crystal	symmetry	system	experiment	theory	remark	result
rhombohedral Ba$_3$NiO$_4$	R$\bar{3}$c	Mn$_\text{Ni}$, 1 in every 4 substituted	-	DD-r2SCANH	-	computed widest gap near the Fermi level 3.190 eV; computed gap between filled and empty levels 3.190 eV; net spin moment of the cell 11 μB; largest spin moment on one atom 3.942 μB
CdHgSTe	I212121	Bi substituting for Hg, 1 in 8	-	DFT-HSE06	-	computed widest gap near the Fermi level 0.817 eV; computed gap between filled and empty levels 0.000 eV
SnGeSe2	Cm	neutral Sn vacancy (site 2 of 4), 48-atom cell	-	DFT (LDA)	doubtful: the cells may differ in a second way, such as a distortion that only some of them made, so their differences needn't come from the stated change	computed widest gap near the Fermi level 0.275 eV
orthorhombic K$_2$TaNbO$_6$	Imm2	Na$_\text{K}$, 1 in every 8 substituted	undoped KTa0.5Nb0.5O3 (alloy): band gap 3.6 eV	DFT-HSE06	-	computed widest gap near the Fermi level 3.562 eV; computed gap between filled and empty levels 3.562 eV
monoclinic LiBa$_2$GaS$_4$	P2$_1$/m	O$_\text{S}$ (site 1 of 3), 1 in every 16 substituted	undoped LiBa2GaS4 (P21/m): band gap 3.54 eV (diffuse reflectance)	DFT (LDA)	-	computed widest gap near the Fermi level 2.096 eV; computed gap between filled and empty levels 2.096 eV
orthorhombic AgAlO$_2$	Pna2$_1$	Cu$_\text{Al}$, 1 in every 8 substituted	undoped AgAlO2 (Pna21): band gap 2.83 eV	DFT-HSE06	-	computed widest gap near the Fermi level 1.468 eV; computed gap between filled and empty levels 1.468 eV; net spin moment of the cell 2 μB; largest spin moment on one atom 1.036 μB
triclinic In$_2$AlPAs$_2$	P1	Si$_\text{Al}$ (next to 4 As), 1 in every 4 substituted	-	DFT-r2SCAN	doubtful	computed widest gap near the Fermi level 0.590 eV
triclinic Cd$_3$Zn$_{13}$Au$_2$Se$_{12}$Te$_6$	P1	pair in the close arrangement	-	DFT-HSE06	-	computed widest gap near the Fermi level 1.023 eV; computed gap between filled and empty levels 0.619 eV
rhombohedral ordered AlP$_{0.25}$Sb$_{0.75}$	R3m	-	-	DFT-HSE06	-	computed widest gap near the Fermi level 0.954 eV; computed gap between filled and empty levels 0.954 eV
rhombohedral Sc$_4$In$_3$AlN$_8$	R3m	V$_\text{Sc}$[0] (site 2 of 4), 48-site supercell	-	DFT-r2SCAN	doubtful: the moment doesn't fit the electron count, so bands are partly filled on this k-mesh	computed widest gap near the Fermi level 1.733 eV; computed gap between filled and empty levels 0.000 eV
chalcopyrite CuGaTe$_2$	-	Mo$_\text{Cu}$, 1 in every 16 substituted	undoped CuGaTe2 (chalcopyrite, I-42d): band gap 1.23 eV	DFT-HSE06	-	computed widest gap near the Fermi level 1.070 eV; computed gap between filled and empty levels 0.000 eV
orthorhombic Cd$_4$ZnS$_4$Te	Imm2	-	-	HISS	-	computed widest gap near the Fermi level 1.606 eV; computed gap between filled and empty levels 1.606 eV